Computed values

Compound & Symmetry & System & Functional & Remark & net magnetization [μB/atom] & lab value \\
\hline
CrGa$_{3}$ & No. 139 & - & HSE & not the ground state & 0.88 & - \\
Cu5Ni7 & P3m1 & - & GGA-PBEsol & - & 0.25 & - \\
Co2PtNi3 & R-3m & - & GGA-PBEsol & - & 0.94 & - \\
HfAuMn & No. 107 & on the lattice of HfPdMn & HISS & - & 0.00 & - \\
Ag$_{3}$Mn$_{3}$VS$_{8}$ & No. 166 & +1.5% biaxial strain in the (0001) plane, other dimensions held & HISS & - & 0.87 & - \\
AgNi2IO6 & R3 & +1% biaxial strain in the (0001) plane & GAM & not the ground state & 0.40 & - \\
K2LiTiCl6 & P-3m1 & - & optB88-vdW & - & 0.10 & - \\
MgV$_{5}$O$_{12}$ & No. 5 & - & r²SCAN & - & 0.17 & - \\
IrNi$_{8}$ & No. 139 & - & HSE & - & 0.98 & - \\
ordered CsEuAs$_{0.5}$Sb$_{0.5}$ & No. 99 & - & HSE & - & 2.33 & - \\
CoNi4Ag3 & Cmmm & - & r2SCAN+rVV10 & - & 0.54 & - \\
MgMnO$_{3}$ & No. 63 & on the lattice of MgVO3 & GGA-PBEsol & - & 0.60 & - \\
Fe$_{4}$PtCo$_{3}$ & No. 12 & - & GGA-PBEsol & - & 1.89 & - \\
CrAsS2 & C2/m & - & HSE12s & - & 0.00 & - \\
In$_{2}$Ga$_{2}$ZnCuO$_{8}$ & No. 6 & +1% uniaxial strain along [010] & GGA-PBEsol & - & 0.07 & - \\
PtCo$_{3}$Al$_{4}$ & No. 229 & - & GGA-PBEsol & - & 0.16 & - \\
V$_{5}$S$_{8}$ & No. 12 & +1.5% biaxial strain in the (100) plane & TM & - & 0.68 & - \\
RuNiSi & No. 129 & on the lattice of PtNiSi & TPSS & - & 0.35 & - \\
L12 CoPt$_{3}$ & - & -1.5% uniaxial strain along [110] & GGA-PBEsol & doubtful & 0.70 & unstrained Co0.25Pt0.75 (Pm-3m): saturation moment per atom 0.61 μB \\
Mn4N & Pm-3m & -0.8% uniaxial strain along [111] & r²SCAN & - & 2.80 & unstrained Mn4N (Pm-3m): saturation moment per atom 0.24 μB (net moment per unit cell of Mn4N) \\
hexagonal Rb$_{2}$MnF$_{6}$ & - & spins ferromagnetic & HSE & - & 0.33 & - \\
Fe$_{3}$Ni$_{7}$ & No. 12 & +1.5% biaxial strain in the (001) plane & r²SCAN & - & 1.43 & unstrained Fe0.3Ni0.7 (alloy, Fm-3m): saturation moment per atom 1.26 μB (magnetisation) \\
VCo$_{2}$Pb & No. 225 & - & LDA & - & 0.56 & - \\
Fe$_{2}$P$_{2}$O$_{7}$ & No. 12 & +1% uniaxial strain along [010], other dimensions held & r²SCAN & - & 0.73 & - \\
Ti$_{3}$VCo$_{4}$ & No. 123 & - & r²SCAN & - & 0.59 & - \\
V2Fe3Al & P4/mmm & - & LDA & - & 0.10 & - \\
RuAuF6 & R-3m & - & GGA-PBEsol & - & 0.38 & - \\
PuIn$_{2}$ & No. 227 & - & GGA-PBEsol & - & 1.96 & - \\
cubic perovskite BaFeO$_{3}$ & - & +2.4% uniaxial strain along [001] & TM & - & 0.71 & unstrained BaFeO3 (cubic perovskite, Pm-3m): saturation moment per atom 0.7 μB (powder, in a saturating field, magnetisation) \\
Fe2Rh8Zn2SnPb3 & I4/mmm & -0.8% uniaxial strain along [001] & HSE12s & doubtful: the cells may be in different spin or electronic states, so their differences needn't come from the stated change & 0.50 & - \\
MoVSeTe$_{3}$ & No. 156 & - & optB86b-vdW & - & 0.14 & - \\
MnSe & No. 164 & +1% biaxial strain in the (0001) plane & mTASK & - & 0.00 & - \\